Computed values

formula & symmetry & case & functional & average volume per atom [A^3/atom] & experiment \\
\hline
AgScInAl & Pmmm & -1.5% uniaxial strain along [010] & MACE-MPA-0 (machine-learned potential) & 19.6 & - \\
Au5TiAs & P4/mmm & - & DFT-r2SCAN & 18.6 & - \\
HfMgN2 & P3m1 & - & PET-OMAD-S+D3(BJ) (machine-learned potential) & 12.0 & - \\
ordered KTa0.75Nb0.25O3 & Im-3m & biaxially strained by -2% in the (111) plane & r2SCAN-L & 12.5 & - \\
Pt3MoSi5 & P3m1 & - & DFT-PBEsol & 16.1 & - \\
In8P2As4BiSb & I-42m & - & GFN1-xTB (tight binding) & 29.9 & - \\
NaGaCr2O8 & C2/m & +1.2% biaxial strain in the (100) plane & DFT-HSE06 & 13.7 & - \\
Mn2InGa & P4/mmm & - & DFT-PBEsol & 14.6 & - \\
TiSc3N2 & P63/mmc & under an applied pressure of 6 GPa & DFT-r2SCAN & 14.2 & - \\
ordered Ga0.25Al0.75Sb0.25As0.75 & P3m1 & biaxially strained by +1.2% in the (0001) plane & DFT-r2SCAN & 24.9 & - \\
Zn3Nb4 & P6/mmm & - & r2SCAN+rVV10 & 15.9 & - \\
fcc Ir & Fm-3m & -3% biaxial strain in the (110) plane & rMS-RPBEl & 13.4 & unstrained Ir (Fm-3m): volume 14.15 Å³/atom (diffraction) \\